First-principles data

[DFT (PBEsol)] epsilon-tungsten semicarbide: G-modulus = 180 GPa, Young's modulus (Y) = 462 GPa [experimental value: Young's modulus = 444 GPa (polycrystal, extrapolated to zero porosity from the density dependence)]
[Boltzmann equation in r²SCAN] gadolinium indate [No. 185] (remark: without scattering by spins): lattice thermal conductivity anisotropy ratio κ_max/κ_min at 300 K (BTE, r2SCAN) = 1.13, lattice thermal conductivity along the least conductive direction at 300 K (BTE, r2SCAN) = 11.59 W/m-K, orientation-averaged phonon thermal conductivity at 300 K from r²SCAN Boltzmann transport calculations = 12.11 W/m-K
[r2SCAN meta-GGA] Co3 Fe2 Ga1 [No. 164]: magnetic moment = 1.67 Bohr magnetons per atom
[r2SCAN meta-GGA] B1 S1 Ta2 [No. 194]: bulk modulus = 201 GPa
[HSE06 hybrid DFT] Ag6 Mn1 Se8 Ta1 [No. 216]: calculated band gap = 0.51 eV
[r²SCAN+rVV10] Ge1 In2 Se1 [No. 122]: lattice thermal conductivity along the a axis at 300 K from the Boltzmann transport equation with r2SCAN = 6.50 W/m-K, component of the lattice thermal conductivity tensor along b at 300 K (DFT-r2SCAN, BTE) = 6.50 W/m-K, κph ∥ c (300 K, BTE, r2SCAN) = 6.15 W/m-K, MFP below which phonons contribute 50% of κ_lat at 300 K (r²SCAN, BTE) = 118.8 nm, directionally averaged lattice thermal conductivity κl at 300 K for a monoisotopic composition (Peierls–Boltzmann equation, r2SCAN) = 6.44 W/m-K, fractional four-phonon contribution to the inverse lifetime of heat-carrying phonons at 300 K from Boltzmann transport theory at the r2SCAN level = 19.0 %
[r2SCAN meta-GGA] O1 Re1 Sc3 [No. 167]: CIELAB a* − b* = 9.2
[r2SCAN meta-GGA] Ni1 Si2 Tm1 [No. 63]: density ρ = 7.54 g cm⁻³, signed distance to the hull of all other phases (positive above) = -27 meV/atom, electronic DOS g(EF) = 0.32 per eV per atom
[HSE06 hybrid DFT] lutetium pyrogermanate [No. 12]: static dielectric constant = 11.1
[r²SCAN+U] Ca1 Cu1 F4 [No. 140]: bulk modulus = 88 GPa
[r2SCAN meta-GGA] C3 Ge1 V6 [No. 11]: G-modulus = 113 GPa, Young's modulus (Y) = 292 GPa
[r2SCAN meta-GGA] Mg3Zr5 [R-3m], no spin: density ρ = 4.86 g cm⁻³, atomisation energy per atom = 4.09 eV/atom, electronic DOS g(EF) = 1.014 per eV per atom